Ba3Ti2SnO9 (No. 65), +1.5% biaxial strain in the (010) plane by rigid-ion Morse (force field) => V/N 13.5 A^3/atom
FeCo3S8 (No. 148) by r²SCAN => density of states within about 0.4 eV of the Fermi energy 0.336 states/eV per atom, electron spin polarization in an energy window around EF 87.87 %, largest on-site spin moment 0.912 μB
K2ReCl3Br3 (R3m), +4.5% shear strain between [0001] and [1-100] by PW91 => largest on-site spin moment 2.509 μB
Cu2SSe (No. 187) by MACE-MPA-0 (machine-learned potential) (remark: doubtful: it relaxed to a cell whose proportions differ from the given one's by over 8%; without LO-TO splitting) => top zone-centre optical mode 194 cm^-1
InLiO (No. 123), at 5 GPa by LDA => V/N 12.1 A^3/atom
VW3Ge2Si6 (No. 8) by PBEsol => density of states within about 0.4 eV of the Fermi energy 0.263 states/eV per atom
Cd6Hg2MgZnTe10 (No. 6), +2% biaxial strain in the (001) plane by PBE => calculated Eg (direct) 0.235 eV
Ge4SSe3 (Pm), at 6 GPa by rev-vdW-DF2 => calculated band gap 0.15 eV [expt.: GeS0.25Se0.75 (alloy, Pnma): band gap = 1.27 eV (nanostructure, diffuse reflectance)]
B2CS (R3m), at 4.5 GPa by PBEsol => calculated band gap 0.79 eV
IrNiGeSi (No. 26), +3.6% uniaxial strain along [001], other dimensions held by r²SCAN => density of states within about 0.2 eV of the Fermi energy 0.333 states/eV per atom, longitudinal stress in uniaxial tension (+) or compression (−) 11.23 GPa
SiGe (No. 186), -1.5% biaxial strain in the (0001) plane by LDA => V/N 20.1 A^3/atom
Er3Ni7B2 (No. 194) by PBE => V/N 13.0 A^3/atom [expt.: volume = 13.11 Å³/atom (diffraction)]
InB2P3 (No. 63) by rev-vdW-DF2 => formation energy 0.30 eV per atom
zirconium disulfide (No. 225) by r2SCAN+rVV10 => elastic stiffness constant C11 241.8 GPa, elastic stiffness constant C12 49.58 GPa, elastic stiffness constant C44 -3.22 GPa
Sn3GeSi2 (No. 156) by GFN1-xTB (tight binding) (remark: without LO-TO splitting) => top zone-centre optical mode 393 cm^-1
HfZr2SiO8 (No. 82) by GLLB-SC (remark: doubtful) => direction-averaged hole mass mh (harmonic mean) 2.826 m₀